First-principles data

Formula; Symmetry; System; Theory; Remark; Result; expt.
InAg3; Fm-3m; on the lattice of InSn3; WC; doubtful; average Fermi velocity 10.04 10⁵ m/s; -
barium hexafluorostannate; No. 148; -; revPBE; doubtful: it relaxed to a cell whose proportions differ from the given one's by over 8%; hole effective mass (harmonic mean over directions) 6.748 mₑ; -
PtHfSi; No. 62; -; PBE; -; "G_H 101.5 GPa; modulus of elasticity (Hill average) 258.6 GPa"; -
Ni₃PtGeSi₃; No. 6; (010) plane strained biaxially by +2.4%; LDA; -; density of electronic states g(E) within roughly 0.2 eV on either side of the Fermi level 0.348 states/eV per atom; -
GaLi₄H₄; No. 87; -; PET-OMat-S (machine-learned potential); -; formation energy from the elements -0.24 eV atom⁻¹; -
fluorite-type cobalt disilicide; No. 225; -; MS2; -; "density of electronic states g(E) within roughly 0.2 eV on either side of the Fermi level 0.337 states/eV per atom; average Fermi velocity 7.584 10⁵ m/s"; -
Li4MnFe3O8; P-1; -; r²SCAN; -; magnetic moment per atom 0.06 μB per atom; -
beta-cuprous chloride; -; under uniaxial strain of -1.6% in the [1-100] direction; PBE; without LO-TO splitting; highest phonon wavenumber at q = 0 (without LO–TO splitting) 248 1/cm; unstrained CuCl (F-43m): highest zone-centre phonon 173 cm⁻¹ (single crystal, 80 K, Raman)
4H-silicon carbide; No. 186; (10-10) plane strained biaxially by -1.5%; Vashishta (force field); -; "ΔE vs. the undeformed cell 6.285 meV atom⁻¹; avg. in-plane stress (+ = tension) -6.587 GPa"; -
Al₄P₃As; No. 38; cell parameters taken from Al₄P₃Sb; PBE; -; hole effective mass (harmonic mean over directions) 0.285 mₑ; -
Si₇C₄Ge₃; No. 44; (001) plane strained biaxially by +1.5%; MACE-MPA-0 (machine-learned potential); -; average volume per atom 14.5 Å^3/atom; -
RbCs₃ClI₃; No. 166; (10-10) in-plane biaxial strain of +2%, no out-of-plane cell relaxation; HSE06@PBE; -; computed band gap 4.63 eV; -